When Hg₂MgO₆Zn₃ (space group Pm, monoclinic) is calculated with SevenNet-l3i5+D3(BJ) (machine-learned potential), the largest normal-mode wavenumber at the simulation cell's Brillouin-zone center is 692.1 cm-1 and the ΔH_mix relative to Zn₂HgO₃ (R-3m) and Mg₂HgO₃ (R-3m) is 1.110 meV per atom.
When CuGa₅Te₈ (space group P-42m, tetragonal) is calculated with r2SCAN, the V/N is 30 Å³ per atom.
When Ca4Bi6O13 (space group Amm2) (at 20 GPa) is calculated with HSE06, the unit-cell parameter a is 6.947 Å, the length of lattice vector b is 16.08 Å, the unit-cell parameter c is 5.580 Å, the mass density is 8.645 g/cm3, the ⟨dNN⟩ is 2.095 Å and the shortest O–neighbor distance in the first coordination shell is 1.985 Å. When Ca4Bi6O13 (Amm2) is measured, a = 7.206 Å (X-ray diffraction, on the paper's own axes).
When CuIr₂Y₂ (space group Immm, orthorhombic) (-4.5% strain applied along the [010] axis) is calculated with r²SCAN+SOC, the N(E) within ~0.2 eV of EF is 0.686 states/eV per atom, the E_strain is 16.78 meV per atom and the uniaxial stress σ (positive in tension) is -6.149 GPa.
We ran r2SCAN on Pt₃Rh (space group Pm-3m, cubic) (P = 6 GPa) (remark: without LO-TO splitting) and found that its top zone-centre optical mode is 215 cm-1.
When ordered GaP₀.₇₅As₀.₂₅ (space group P3m1, trigonal) is calculated with HSE06, the computed energy band gap is 1.8 eV. Experimentally, GaP0.75As0.25 (alloy, F-43m) has a band gap of 2.12 eV (300 K, indirect, single-crystal epitaxial film, optical measurement).
We ran r²SCAN+SOC on S₂Se₂SnW (space group Cm, monoclinic) and found that its N(E) within ~0.2 eV of EF is 0.322 states/eV per atom.
We ran PBEsol on Zr2N2O (space group I4/mmm) and found that its elastic stiffness c33 is 273.3 GPa, its elastic stiffness c44 is 17.64 GPa, its Poisson's ratio (Voigt–Reuss–Hill average) is 0.385, its polycrystalline longitudinal elastic wave velocity vl is 6.965 km/s, its transverse sound velocity vt of the polycrystalline aggregate is 3.008 km/s and its Debye temperature from elastic wave velocities is 389.6 K.
We ran PBEsol on CuMoRuW (space group Pmm2, orthorhombic) and found that its N(E) within ~0.2 eV of EF is 0.752 states/eV per atom, its Fermi velocity averaged over the Fermi surface is 3.886 10⁵ m/s, its polycrystalline shear modulus in the Voigt-Reuss-Hill approximation is 92.36 GPa, its VRH Young's modulus is 249.6 GPa, its direction-averaged ωp is 5.221 eV and its product of resistivity and electron mean free path, averaged over directions is 8.658 10⁻¹⁶ Ω m².
When AuNO2F6 (space group P2/m) is calculated with PBEsol+D3(BJ), the V/N is 13 Å³ per atom.
When ordered Ga₀.₈Al₀.₂P (space group Imm2, orthorhombic) is calculated with LDA, the E_f is -0.5 eV/atom.
When Cu₂TiZn (space group F-43m, cubic) is calculated with PBEsol, the bulk modulus B is 147 GPa.
When Br₅ClInSr₂Tl (space group P1, triclinic) is calculated with r2SCAN, the low-frequency dielectric constant is 12.
When ZnCN2 (space group I-42d) (-1.5% uniaxial strain along [110], other dimensions held) is calculated with r2SCAN, the frequency of the lowest Γ-point optical mode (negative values denote imaginary frequencies) is 55.44 cm-1, the mean high-frequency relative permittivity is 3.489 and the zero-frequency electronic refractive index (directional average) is 1.868.
When magnesium tantalate (MgTa₂O₆) (space group C2/m, monoclinic) is calculated with HLE16, the mean high-frequency relative permittivity is 3.812 and the zero-frequency electronic refractive index (directional average) is 1.952. Measurements on MgTa2O6 (P42/mnm) find a refractive index of 2.18 (along c, direct focusing in a polarizing microscope).
When GeN₈Si₃Zn₄ (space group P1, triclinic) is calculated with PBE0, the computed minimum vertical band gap is 5.362 eV.
We ran r2SCAN on Al₃Ba₄Ga₄Si (space group I-42m, tetragonal) (remark: doubtful) and found that its N(E) within ~0.4 eV of EF is 0.385 states/eV per atom and its ΔH_mix relative to BaGaAl (P4/nmm) and BaGaSi (P4/nmm) is 17.95 meV per atom.
We ran LDA on OTi₂Zr (space group Imma, orthorhombic) (remark: doubtful: the cells may differ in a second way, such as a distortion that only some of them made, so their differences needn't come from the stated change) and found that its N(E) within ~0.4 eV of EF is 0.595 states/eV per atom and its largest normal-mode wavenumber at the simulation cell's Brillouin-zone center is 599.0 cm-1.
When Be4CdSSe4 (space group Imm2) is calculated with PET-OMAD-S (machine-learned potential), the V/N is 18 Å³ per atom.
We ran r2SCAN on AsGa₂In₂N₃ (space group P3m1, trigonal) and found that its V/N is 16 Å³ per atom.
When HfTi2SiO8 (space group Cmm2) (at 3 GPa) is calculated with HSE06, the longest Ti–neighbour distance in the first coordination sphere is 2.028 Å and the ΔV/V0 is -1.189 %.
When K₂S₄ZnZr (space group P2/m, monoclinic) is calculated with r2SCAN (remark: without LO-TO splitting), the top zone-centre optical mode is 330 cm-1.
When Pd₃Sc₂Zr (space group P4/mmm, tetragonal) is calculated with MACE-MPA-0 (machine-learned potential), the elastic stiffness c44 is 39.95 GPa, the Poisson's ratio (Voigt–Reuss–Hill average) is 0.378, the polycrystalline longitudinal elastic wave velocity vl is 4.418 km/s, the transverse sound velocity vt of the polycrystalline aggregate is 1.954 km/s and the Debye temperature from elastic wave velocities is 248.7 K.
When Ga₂NP (space group R3m, rhombohedral) (-1% strain applied along the [1-100] axis) is calculated with PBEsol (remark: doubtful), the dimensionless electron–phonon coupling λel-ph is 0.159 and the electronic MFP λe (T = 300 K) is 24.63 nm.
We ran r2SCAN on CaMgTe2 (space group P4/mmm) and found that its largest normal-mode wavenumber at the simulation cell's Brillouin-zone center is 205.7 cm-1 and its ΔH_mix relative to CaTe (Fm-3m) and MgTe (Fm-3m) is 55.04 meV per atom.
We ran PBEsol on Ir₄NiPd₃Si₄ (space group I-42m, tetragonal) and found that its frequency of the lowest Γ-point optical mode (negative values denote imaginary frequencies) is 51.36 cm-1.
When AuMg₅ (space group P4/mmm, tetragonal) is calculated with optB88-vdW, the N(E) within ~0.2 eV of EF is 0.370 states/eV per atom.
When FLuO₃Se (space group P2₁/m, monoclinic) is calculated with PBEsol, the V/N is 16 Å³ per atom.
When MoTe₄V (space group P-6m2, hexagonal) (-3% strain applied along the [1-100] axis) is calculated with B3LYP, the maximum site-projected spin moment is 1.317 μB.
We ran PBEsol on SiTiZr (space group P4/nmm, tetragonal) and found that its V/N is 17 Å³ per atom.
We ran SCAN+rVV10 on CuHfSn (space group P6₃mc, hexagonal) and found that its N(E) within ~0.2 eV of EF is 0.350 states/eV per atom.
We ran HSE06 on As2CuO4 (space group P4/ncc) (remark: not the ground state) and found that its maximum site-projected spin moment is 0.718 μB.